{"formula": "Cs2Zn3N2S", "sg": "P2_1/m, #11", "xc": "DFT-r2SCAN", "volume [Å³ per atom]": 26.6}
{"formula": "MnF3", "sg": "C2/c, #15", "xc": "r2SCAN+U", "volume [Å³ per atom]": 12.7, "experiment": "volume = 12.55 Å³/atom (diffraction)"}